Computed values

Formula, Symmetry, Method, ΔH_f [eV/atom], measured
AgPSe3, C2/m, r2SCAN+rVV10, -0.1, -
Li2CdTiO4, I-42m, r2SCANh, -2.4, -
MgBe4TeSe4, P21, HSEsol, -0.9, -
Ba2PbCeO6, I4/m, r²SCAN, -2.7, -
MnAl2O5, C2/c, r2SCAN+U, -2.8, -
HfTiO4 (hafnium titanate), I4_1/a, r²SCAN, -3.5, "HfTiO4 (orthorhombic alpha-PbO2 type, disordered, Pbcn): formation enthalpy = -2034 kJ/mol (powder, 298 K, oxide-melt solution calorimetry with tabulated oxide enthalpies)"
Fe2WSi, Fm-3m, r²SCAN, 0.0, -
SrCrO2, Cmcm, r2SCAN+U+rVV10, -2.5, -
WSbO5F, Ima2, r²SCAN, -2.0, -
SrCuIO6, P312, r2SCAN+rVV10, -1.2, -
CaZrO3 (calcium zirconium oxide), R3c, HSE, -3.4, "CaZrO3 (Pnma): formation enthalpy = -1776 kJ/mol (powder, 298.15 K, hydrofluoric acid solution calorimetry)"
BiCuSe2, Pnma, r2SCAN+D4, -0.3, "BiCuSe2 (phase not stated): formation enthalpy = -105.9 kJ/mol (298 K, EMF)"
BaVIr5P2, P4/mmm, r²SCAN, -0.8, -
HgPtF6, R-3, r²SCAN, -1.5, -
HgI2 (mercury(II) iodide), R-3m, r2SCAN+D4, -0.2, "HgI2 (red α, tetragonal, P42/nmc): formation enthalpy = -105.4 kJ/mol"
TiVRh, I4mm, r²SCAN, -0.5, -
NaCdMoF6, P-31c, r2SCAN+U, -2.7, -
Lu3YO6, C2/m, r2SCAN+rVV10, -3.9, -
tavorite-type NaFe(SO4)F, -, r²SCAN, -1.9, -
ArCsZnCl3, Cc, r²SCAN, -1.5, -
NaCr2O4, P21/m, r2SCAN+rVV10, -2.3, -
Mg2Ti2NbN5, P6_3mc, r²SCAN, -1.6, -
LiCoMoCl6, P312, r2SCAN+rVV10, -1.3, -
KZnP, P63/mmc, HSE, -0.5, -